Calculated properties

With vdW-DF-cx, we obtain for monoclinic SnLiKS2 (space group C2/m, monoclinic) a theoretical band gap of 1.60 eV.

With HISS, we obtain for monoclinic Sn3Si2Ge (space group Cm, monoclinic) a theoretical band gap of 1.05 eV.

With r²SCAN, we obtain for tetragonal BiCa4Se2I (space group I4/mmm, tetragonal) a theoretical band gap of 1.45 eV.

Calculations on tetragonal SrNa2SbH (space group P4/mmm, tetragonal) (in the unit cell of Na2CaSbH) with MN12-SX yield a theoretical band gap of 0.89 eV.

With B1WC, we obtain for hexagonal cadmium oxide (space group P6_3/m, hexagonal) a theoretical band gap of 1.39 eV. As measured, CdO (Fm-3m) has an optical gap of 2.5 eV.

Calculations on hexagonal YGe2 (space group P6/mmm, hexagonal) (in the unit cell of YSi2) with HSE06 yield a theoretical band gap of 0.00 eV. In the lab, unstrained YGe2 (Cc (tetragonal), I41/amd) shows a band gap of 0 eV (a metal, no gap).

Calculations on Ag4S3O3 (space group P1) (+1% biaxial strain in the (100) plane) with GW (G₀W₀@HSE06) (remark: doubtful) yield a theoretical band gap of 0.92 eV.

Calculations on monoclinic In2SeS (space group P2/m, monoclinic) with HSE06 yield a theoretical band gap of 2.07 eV.

Calculations on orthorhombic Zn2PN3 (space group Cmc2_1, orthorhombic) (uniaxial strain ∥ [100]: -1%) with WC yield a theoretical band gap of 2.67 eV. Experimentally, Zn2PN3 (Cmc21) has an optical gap of 3.7 eV (at an unstated temperature, by diffuse reflectance spectroscopy, on a powder).

With HSE06, we obtain for orthorhombic hafnium germanate (space group Pmn2_1, orthorhombic) (in the unit cell of HfZrO4) a theoretical band gap of 2.65 eV.

Calculations on orthorhombic gadolinium scandate (space group Pnma, orthorhombic) (uniaxial strain ∥ [100]: +3%) with r²SCAN yield a theoretical band gap of 4.28 eV.

With HSE06, we obtain for rhombohedral La4Ba2SO7 (space group R3m, rhombohedral) a theoretical band gap of 4.67 eV.

With PBEsol, we obtain for tetragonal In5P4Sb (space group I-4, tetragonal) a theoretical band gap of 0.32 eV.

With LDA, we obtain for orthorhombic MoTiSi4C6 (space group Pmm2, orthorhombic) a theoretical band gap of 0.00 eV.

With HSE06, we obtain for rhombohedral YKSe2 (space group R-3m, rhombohedral) a theoretical band gap of 2.82 eV.

Calculations on C49 TiSi2 (space group Cmcm) with HSE06 yield a theoretical band gap of 0.00 eV. As measured, it has a band gap of 0 eV (C49, metallic, no gap).